First-principles data

compound & symmetry & system & theory & mean atomic volume [Å^3/atom] & measured \\
\hline
tetragonal ZrCuIn$_5$ & P4/mmm & - & r2SCAN+SOC & 21.8 & - \\
otavite (CdCO3) & R-3c & at 1.5 GPa & DFT-PBEsol & 11.3 & CdCO3 (R-3c) at ambient pressure: volume = 11.39 Å³/atom (diffraction) \\
tetragonal B$_2$NP & P-4m2 & - & r2SCAN-L & 8.6 & - \\
tetragonal AlGaSb$_2$ & P-4m2 & - & r2SCAN+rVV10 & 28.8 & - \\
tetragonal SrZrN$_2$ & P4/nmm & - & CHGNet 0.3.0+D3(BJ) (machine-learned potential) & 16.9 & - \\
cubic perovskite CsMgCl3 & Pm-3m & at 4 GPa & DFT-PBEsol & 23.2 & - \\
rhombohedral Ru$_2$Ag & R32 & - & hybrid DFT (HSE06) & 14.7 & - \\
MgHgZn3Se5 & R3m & - & DFT (LDA) & 23.8 & - \\
trigonal InAl$_3$P$_3$Sb & P3m1 & - & DFT (r2SCAN) & 23.9 & - \\
LiO2Cl & Cmcm & - & DFT-PBEsol & 14.1 & LiO2Cl (P42/ncm): volume = 14.35 Å³/atom (293 K, diffraction) \\
rhombohedral Cd$_5$SeTe$_4$ & R3m & - & DFT (LDA) & 32.3 & - \\
tetragonal LaHfNi & P4/nmm & - & DFT (r2SCAN) & 22.8 & - \\
tetragonal Mg$_2$ZnN$_2$ & I4/mmm & +2% uniaxial strain along [100] & TM & 12.0 & - \\
VP & I41md & - & hybrid DFT (HSE06) & 12.8 & VP (P63/mmc): volume = 13.62 Å³/atom (diffraction) \\
tetragonal HfAsSb & P4/nmm & - & TM & 21.3 & - \\
cubic Co$_3$Ge & Pm-3m & - & DFT-PBEsol & 10.8 & - \\
Zn4OTe3 & P-43m & -1.5% biaxial strain in the (001) plane & optB88-vdW & 24.2 & - \\
orthorhombic La$_2$NiZn & Amm2 & at 4.5 GPa & hybrid DFT (HSE06) & 23.9 & - \\
SrCoO6I & P312 & - & BLYP & 14.7 & - \\
V$_2$GaC MAX phase & - & - & optB86b-vdW & 11.8 & - \\
rhombohedral Ta$_2$CAs & R3m & - & rVV10 & 14.7 & - \\
monoclinic MgCd$_3$OTe$_3$ & Pm & - & hybrid DFT (HSE06) & 28.9 & - \\
cubic NiAlAs & F-43m & - & hybrid DFT (HSE06) & 14.6 & - \\
rhombohedral WAl$_5$ & R32 & +3.6% uniaxial strain along [1-100] & DFT-PBEsol & 15.5 & - \\